First-principles data

formula; symmetry; case; functional; remark; result; expt.
Ru2TiW; Cmcm; -; GGA-PBEsol; -; formation energy -0.3 eV per atom; -
HfIn2Y2; Immm; -; SevenNet-l3i5 (machine-learned potential); doubtful: it relaxed to a cell whose proportions differ from the given one's by over 8%; formation energy -0.3 eV per atom; -
CaMg3N6P2; P1; -; AFQMC; -; cohesive energy 4.671 eV/atom; -
ordered Mg0.5Hg0.5S; I-42d; -; HSE; -; formation energy -0.9 eV per atom; -
AlGeO3; P-31m; P = 2.5 GPa; GGA-PBEsol; -; "lowest optical phonon at the zone centre (negative if imaginary) 192.6 cm⁻¹; mean lattice thermal conductivity at 300 K 43.05 W/(m K); lattice thermal conductivity across the c axis at 300 K 48.86 W/(m K); lattice thermal conductivity along the c axis at 300 K 31.45 W/(m K); mean lattice thermal conductivity at 300 K with a single isotope of each element 44.63 W/(m K)"; -
Ir5Si; Cmmm; -; vdW-DF-cx; -; density of states within about 0.2 eV of the Fermi level 0.821 states/eV per atom; -
MoS4Zr; Pmmn; +1.2% axial strain in the [100] direction; r²SCAN+D3(BJ); -; "lattice constant a 3.379 Å; lattice constant b 12.05 Å; lattice constant c 5.887 Å; density 4.369 g/cm³; mean distance to the nearest neighbour 2.451 Å; shortest distance from Mo to its first shell of neighbours 2.431 Å"; -
Ag2Au2In; C2/m; -; GGA-PBEsol; without LO-TO splitting; highest zone-center phonon 145 cm⁻¹; -
InLiMoOs; F-43m; -; HSE12s; -; lowest optical phonon at the zone centre (negative if imaginary) 144.5 cm⁻¹; -
CaS3 (calcium trisulfide); Aea2; biaxial ε∥ = -0.75%, (001) plane; GAM; -; volume 23 Å³ per atom; -
AuGaTi; F-43m; biaxial ε∥ = -1.2%, (001) plane; HSE; -; calculated smallest direct gap 1.278 eV; -
O6PbRuSc2; R3; biaxial ε∥ = +1%, (0001) plane; r²SCAN; -; lowest optical phonon at the zone centre (negative if imaginary) -416.4 cm⁻¹; -
Ga2N4ScY; P4/mmm; lattice fixed to that of YScIn2N4; GGA-PBEsol; -; density of states within about 0.2 eV of the Fermi level 0.131 states/eV per atom; -
MgCN2 (magnesium cyanamide); Pnma; P = 1.5 GPa; r²SCAN; -; "lowest optical phonon at the zone centre (negative if imaginary) 114.6 cm⁻¹; mean lattice thermal conductivity at 300 K 15.66 W/(m K); mean lattice thermal conductivity at 300 K with a single isotope of each element 16.22 W/(m K)"; -
Cu3GeY; P4mm; -; GGA-PBEsol; -; volume 16 Å³ per atom; -
MnTe; Cmc21; +0.8% uniaxial strain along [100]; GGA-PBEsol; -; magnetic moment 0.0 μB per atom; -
AsAuO2; P2_1/m; biaxial ε∥ = +1.6%, (001) plane; GGA-PBEsol; without LO-TO splitting; highest zone-center phonon 634 cm⁻¹; -
AsAuSr2; R-3m; -; r²SCAN; -; volume 33 Å³ per atom; -
NiPTe; P3m1; -; RPA@r²SCAN; doubtful: it includes the strain energy of another functional's geometry; formation energy 0.0 eV per atom; -
TiO2 (titanium dioxide); R3m; -; r²SCAN+D3(BJ); -; calculated smallest direct gap 1.587 eV; TiO2 (anatase, I41/amd): smallest direct gap 3.5 eV
ordered Zn0.5Cd0.5Ga2O4; C2/m; -; r²SCAN; -; "shortest distance from Zn to its first shell of neighbours 2.073 Å; longest distance from Zn to its first shell of neighbours 2.161 Å"; -
GaHf3N2; Immm; -; HISS+SOC; -; calculated band gap 0.0 eV; -
Ag2O; Cmcm; -; GGA-PBEsol; -; volume 15 Å³ per atom; Ag2O (Pn-3m): volume 17.98 Å³/atom (diffraction)
antiperovskite NSbSr3; Pm-3m; -; HSE12s; -; calculated smallest direct gap 0.965 eV; band gap 1.15 eV (powder, diffuse reflectance)